{"compound": "strontium vanadium oxide (SrV2O4)", "space_group": "#59", "method": "r2SCAN", "bulk elastic modulus [GPa]": 125}
{"compound": "cesium barium zirconium oxide (CsBa6Zr7O21)", "space_group": "#10", "system": "neutral vacant O site", "method": "r2SCAN", "vacancy-induced Δμ_tot [μ_B]": 0.00}
{"compound": "β-MoGe2", "space_group": "I4/mmm", "experimental value": "MoGe2 (Pnma): volume 15.65 Å³/atom (diffraction)", "method": "r²SCAN+rVV10", "atomic volume [Å³/atom]": 15}
{"compound": "MgCdS2", "space_group": "P-4m2", "method": "r2SCAN", "bulk elastic modulus [GPa]": 60}
{"compound": "SrCa(CO3)2", "space_group": "#26", "method": "an estimate of Ce³⁺'s light (PBEsol ΔSCF and a learned potential's force constants, scaled to measurement)", "estimated Eem (Ce³⁺, 5d→4f) [eV]": 3.53}
{"compound": "La2Pd6Cu", "space_group": "Fm-3m", "method": "r2SCAN", "bulk elastic modulus [GPa]": 119}
{"compound": "LiHg10Zn6RuO18", "space_group": "#1", "method": "r2SCAN", "bulk elastic modulus [GPa]": 78}
{"compound": "YB3O6", "space_group": "#4", "method": "r2SCAN", "flatness of the equilibrium crystal habit": 1.15, "Wulff area fraction of the main facet family [%]": 29, "Wulff-averaged surface energy [J/m2]": 1.10}
{"compound": "C14 Laves phase TbTc2", "method": "r2SCAN", "remark": "4f moments left out", "magnetic moment per atom [Bohr magnetons per atom]": 0.0}
{"compound": "Ba4Nb6O13", "space_group": "I4/mmm", "method": "r2SCAN", "bulk elastic modulus [GPa]": 159}
{"compound": "CaTi4O6", "space_group": "Cmcm", "method": "r2SCAN", "magnetic moment per atom [Bohr magnetons per atom]": 0.0}
{"compound": "manganese iron nitride (Mn2FeN3)", "space_group": "#139", "system": "(112)-oriented surface", "method": "r2SCAN", "E_vac − EF [eV]": 4.0}
{"compound": "RaNbO3", "space_group": "Pm-3m", "system": "(111) surface", "method": "r²SCAN+rVV10", "E_vac − EF [eV]": 3.0}
{"compound": "K2PtS", "space_group": "Cmcm", "method": "HSE06", "theoretical bandgap energy [eV]": 0.7}
{"compound": "CaNiP2O7", "space_group": "#14", "method": "r²SCAN+U", "bulk elastic modulus [GPa]": 77}
{"compound": "CuRu2I6", "space_group": "Cm", "system": "(001) surface, slab: large", "method": "r2SCAN", "r2SCAN-calculated hydrogen adsorption energy ΔE_H [eV]": 0.32, "energy of adsorption of CO (r²SCAN meta-GGA) [eV]": -0.58, "r²SCAN adsorption energy difference ΔE_H − ΔE_CO [eV]": 0.90}
{"compound": "Mg5Bi2Te2", "space_group": "I-42d", "system": "interstitial H", "method": "r²SCAN+rVV10, against HSE06's band edges", "donor ionization energy [eV]": 1.00, "acceptor ionization energy [eV]": 0.58, "distance of the deepest charge transition level from the closer band edge [eV]": 0.58, "H⁺ interstitial formation energy at the valence band edge [eV]": 0.90}
{"compound": "barium lanthanum vanadium oxide (BaLa2V2O7)", "space_group": "#139", "method": "r2SCAN", "magnetic moment per atom [Bohr magnetons per atom]": 0.0}
{"compound": "V4C3S2", "space_group": "#164", "method": "r2SCAN", "magnetic moment per atom [Bohr magnetons per atom]": 0.0}
{"compound": "HfRe2N6", "space_group": "Pbcn", "method": "r²SCAN+rVV10", "E_form [eV per atom]": -0.4}
{"compound": "scandium chromium oxide (Sc2Cr3O12)", "space_group": "#60", "method": "r²SCAN+rVV10", "E_form [eV per atom]": -2.4}
{"compound": "wurtzite-derived ZnSiN2", "method": "r²SCAN+rVV10", "atomic volume [Å³/atom]": 10}
{"compound": "lead titanium oxide (Pb3Ti2O7)", "space_group": "#36", "method": "HSE06+D3", "theoretical minimum direct energy gap [eV]": 3.46, "theoretical fundamental gap including spin–orbit effects [eV]": 3.15, "mass density [g/cm³]": 8.65, "signed distance to the hull of all other phases (positive above) [meV per atom]": 42}
{"compound": "rubidium gold oxide (RbAuO2)", "space_group": "#63", "method": "r2SCAN", "bulk elastic modulus [GPa]": 33}